First-principles data

Crystal  Symmetry  Theory  Remark  Result  measured
TiLi5P3  C2/c, monoclinic  r2SCAN  -  field gradient Vzz (Ti) -2.01 ×10²¹ V/m²; field gradient's asymmetry (Ti) 0.63; quadrupole coupling size (Ti) 12.0 MHz; highest NQR line (Ti) 2.47 MHz  -
Hf2CCl2  P-3m1  r2SCAN+rVV10  -  formation energy -1.73 eV/atom  -
Zn3CuZr2  P63/mmc, hexagonal  r2SCAN  -  interband ε2 (3 eV) 10; interband ε2 (5 eV) 7.8  -
GeCPH6Cl3  P1, triclinic  HSE06  -  calculated least direct gap 4.05 eV; calculated band gap with spin-orbit coupling 3.95 eV  -
In3PtIr2Y3  P-62m, hexagonal  r2SCAN  -  states at the Fermi level 0.57 per eV per atom  -
InGeMoO6  P42nm, tetragonal  r2SCAN+U  -  electrons per atom (filled shells, Ge 4p) 0.9; band centre from the valence band top (filled shells, Ge 4p) -5.18 eV; electrons per atom (filled shells, Mo 4d) 3.5; band centre from the valence band top (filled shells, Mo 4d) -3.98 eV; electrons per atom (filled shells, O 2p) 4.9; band centre from the valence band top (filled shells, O 2p) -3.13 eV  -
Tl4Ca3F10  I4/mmm  r2SCAN  -  electrons per atom (filled shells, Tl 6s) 1.9; band centre from the valence band top (filled shells, Tl 6s) -2.21 eV; electrons per atom (filled shells, Tl 6p) 0.4; band centre from the valence band top (filled shells, Tl 6p) -2.36 eV; electrons per atom (filled shells, F 2p) 5.7; band centre from the valence band top (filled shells, F 2p) -1.96 eV  -
SnSiSe3  P21/c  r2SCAN+SOC  -  valence spin splitting 0.00 meV; valence spin splitting coefficient α 0.00 eV Å; conduction spin splitting 0.00 meV; conduction spin splitting coefficient α 0.00 eV Å  -
CrPd14Bi  P4/mmm  r2SCAN  -  nearest neighbours (Pd–Pd) 2.76 Å; nearest neighbours (Cr–Pd) 2.77 Å; nearest neighbours (Pd–Bi) 2.81 Å  -
Hg3Zr  Pm-3m, cubic  r2SCAN  metallic, and in good metals electrons carry most of the heat  electronic thermal conductivity by Wiedemann Franz at 300 K 19 W/(m K); bulk over shear modulus 4.44; longitudinal sound speed 3.03 km/s; transverse sound speed 1.26 km/s; mean sound speed 1.43 km/s; Debye temperature 153 K; minimum lattice thermal conductivity 0.40 W/(m K)  -
InPd2Mg3  P4/mmm, tetragonal  r2SCAN  -  elastic constant (C11) 107 GPa; elastic constant (C12) 47.7 GPa; elastic constant (C13) 66.6 GPa; elastic constant (C33) 79.3 GPa; elastic constant (C44) 37.0 GPa; elastic constant (C66) 43.2 GPa  -
Sn2Pd3Ca2  C2/m, monoclinic  r2SCAN  -  plasma frequency 3.73 eV; rms Fermi velocity 5.71 ×10⁵ m/s; resistivity times mean free path 22.0 ×10⁻¹⁶ Ω m²; lowest plasma frequency 2.82 eV; highest plasma frequency 4.96 eV; resistivity times mean free path along best axis 13.0 ×10⁻¹⁶ Ω m²  -
CaCd2F6  P42/mnm  r2SCAN shifted to the HSE06 gap  -  onset of direct absorption at 1 per μm 6.80 eV; calculated onset above band gap 0.83 eV; onset of direct absorption at 10 per μm 7.34 eV; direct absorption at 589 nm 0.00 per μm; efficiency of an ideal solar cell 0.5 μm thick by direct absorption 0.0 %  -
ScCaTlCl6  P-31c, trigonal  r2SCAN+rVV10 shifted to the HSE06 gap  -  refractive index at long wavelengths 1.78; electronic permittivity 3.16; refractive index at 589 nm 1.82; birefringence at long wavelengths 0.003; birefringence at 589 nm 0.001; Abbe number 28  -
Pr4O4(PO4)Cl  Pmn21  r2SCAN  -  density 5.58 g/cm³  -
Ru5VY2Si2  P4/mbm, tetragonal  r2SCAN  -  absorption of a small sphere in water (400 to 700 nm) 9.6 μm²/μm³; absorption of a small sphere in water (700 to 1350 nm) 2.8 μm²/μm³  -
Cd2Dy  P6/mmm, hexagonal  r2SCAN  -  volume 24.0 Å³/atom  -
BiCoO5As  P-1, triclinic  r2SCAN+U  -  elastic constant (C44) 38.0 GPa; elastic constant (C55) 40.4 GPa; elastic constant (C66) 33.9 GPa; elastic constant (C14) 5.4 GPa; elastic constant (C15) -5.3 GPa; elastic constant (C16) 8.0 GPa  -
C10H28Cl4P4Si  P-1, triclinic  r2SCAN+rVV10  -  electron density of states mass 2.6 m_e; effective density of conduction states at 300 K 1.1e+20 per cm³; distance to the next conduction band 1.11 eV; hole mass 17 m_e; hole density of states mass 12 m_e; effective density of valence states at 300 K 1e+21 per cm³  -
AuMgFrS2  Cmme, orthorhombic  r2SCAN+rVV10  -  volume 27.2 Å³/atom  -
Zn2La  P63/mmc, hexagonal  r2SCAN  -  colour CIELAB (L*) 88; colour CIELAB (a*) -4; colour CIELAB (b*) 2; colour CIELAB (C*) 4  -
W3NbS8  Pmm2, orthorhombic  r2SCAN+rVV10  -  states at the Fermi level 0.21 per eV per atom  -
CuSrTl2Cl5  Cmc21, orthorhombic  r2SCAN+rVV10  -  mean Bader charge (Tl) 0.75 e; mean Bader charge (Sr) 1.61 e; mean Bader charge (Cu) 0.62 e; mean Bader charge (Cl) -0.74 e  -
La2Cu4GaAl3  P-4m2  r2SCAN  -  volume 18.6 Å³/atom  -
InAg3Ba3  Cmcm, orthorhombic  r2SCAN  -  calculated band gap 0.00 eV  -
LaRh2GeSi  I4mm  r2SCAN  -  nearest neighbours (Rh–Si) 2.38 Å; nearest neighbours (Rh–Ge) 2.49 Å; nearest neighbours (La–Ge) 3.22 Å  -
Bi3Li2KS6  C2/m, monoclinic  HSE06  -  calculated least direct gap 2.17 eV; calculated band gap with spin-orbit coupling 1.37 eV; calculated least direct gap with spin-orbit coupling 1.60 eV  -
NiBiIO6  P-31c, trigonal  r2SCAN  -  mean spins with what they induce (Ni) 2 μB  -
MoFe2Sr3O9  P-3m1, trigonal  HSE06  -  sizes of the largest moments within atomic spheres (Fe) 3.90 μB  -
Ga2Ta5As  Fmmm, orthorhombic  r2SCAN  -  nearest neighbours (Ta–Ta) 2.56 Å; nearest neighbours (Ga–Ga) 2.57 Å; nearest neighbours (Ta–As) 2.65 Å; nearest neighbours (Ta–Ga) 2.71 Å  -
BiZn2O6P  Pnma, orthorhombic  r2SCAN  -  electron mass (along b) 0.49 m_e; electron mass (along c) 0.83 m_e  -
C9H5ClN2O2  P-1, triclinic  r2SCAN+rVV10  -  volume 10.2 Å³/atom  volume 10.95 Å³/atom (293 K, diffraction)